{"compound": "C₂Mo₂NNb", "space_group": "Amm2", "method": "WC", "calculated band gap [eV]": 0.00}
{"compound": "HfPt₂Se₅Te", "space_group": "P3m1", "system": "(0001)-plane biaxial strain: -2.4%", "method": "vdW-DF3-opt2", "calculated band gap [eV]": 0.00}
{"compound": "GeHfN₂O", "space_group": "I4mm", "method": "DFT (PBEsol)", "remark": "doubtful: the gap is so narrow that the bands may be crossed or inverted", "calculated band gap [eV]": 0.11}
{"compound": "Bi2O2Se", "space_group": "I4/mmm", "method": "hybrid DFT (HSE06)", "calculated band gap [eV]": 1.13}
{"compound": "Cu₂GeO₆Sn", "space_group": "Pmm2", "method": "HISS", "remark": "not the ground state", "calculated band gap [eV]": 3.33}
{"compound": "RbInF2Cl2", "space_group": "P4/mmm", "method": "TM", "calculated band gap [eV]": 3.59}
{"compound": "K2MgGeSe4", "space_group": "I-42m", "method": "DD-RSH-CAM", "calculated band gap [eV]": 3.77}
{"compound": "BIn₃P₄", "space_group": "Pmm2", "system": "in the Ga₃BP₄ lattice", "method": "DFT (r2SCAN)", "calculated band gap [eV]": 0.16}
{"compound": "Hg₂S₃Se₃Zn₄", "space_group": "P3m1", "method": "GW (G0W0 from r2SCAN)", "calculated band gap [eV]": 1.46}
{"compound": "MgSe₃TeZn₃", "space_group": "Pmm2", "system": "in the CdZn₃Se₃Te lattice", "method": "HISS", "calculated band gap [eV]": 2.52}
{"compound": "NbNiSn", "space_group": "F4̄3m", "system": "at p = 1.5 GPa", "method": "DFT (LDA)", "calculated band gap [eV]": 0.00}
{"compound": "AuFe₂Ir", "space_group": "C2/m", "method": "hybrid DFT (HSE06)", "calculated band gap [eV]": 0.00}
{"compound": "HgZn3Se2Te2", "space_group": "R3m", "system": "+1% uniaxial strain along [1-100]", "method": "hybrid DFT (HSE06)", "calculated band gap [eV]": 0.45}
{"compound": "CFN₂Y", "space_group": "Cmcm", "method": "DFT (PBEsol)", "calculated band gap [eV]": 2.70}
{"compound": "Zr2AlC", "space_group": "R3m", "method": "HSE12", "calculated band gap [eV]": 0.00}
{"compound": "Al₂CsRbS₄", "space_group": "C2", "system": "ε_[010] = -3%, uniaxial", "method": "N12-SX", "calculated band gap [eV]": 4.61}
{"compound": "BeTe₂Zn", "space_group": "I4̄2d", "method": "GW (G0W0 from r2SCAN)", "calculated band gap [eV]": 2.98}
{"compound": "Sc2SbSe", "space_group": "R3m", "method": "hybrid DFT (HSE06)", "calculated band gap [eV]": 0.00}
{"compound": "AuLuSSe", "space_group": "R3̄m", "method": "DFT (r2SCAN)", "calculated band gap [eV]": 1.13}
{"compound": "delafossite YCuO2", "space_group": "R-3m", "system": "+4.5% shear strain between [11-20] and [1-100]", "method": "hybrid DFT (HSE06)", "calculated band gap [eV]": 3.83, "expt.": "unstrained YCuO2 (phase not stated): optical gap 3.5 eV"}
{"compound": "C₄Nb₂SiTi", "space_group": "P3m1", "system": "applied [11̄00]–[0001] shear of +3%", "method": "OFR2", "calculated band gap [eV]": 0.00}
{"compound": "As₃B₅N₂", "space_group": "Imm2", "method": "Hartree-Fock", "calculated band gap [eV]": 6.78}
{"compound": "wolframite-type MgMoO4", "space_group": "P2/c", "system": "-2.4% biaxial strain in the (001) plane", "method": "WC", "calculated band gap [eV]": 2.49, "expt.": "MgMoO4 (C2/m): optical gap 4.97 eV (the energy at which the edge's Urbach tails converge, from 100 to 500 K, by optical absorption, on a single crystal)"}
{"compound": "InNi₆Ta", "space_group": "P4/mmm", "method": "BEEF-vdW", "calculated band gap [eV]": 0.00}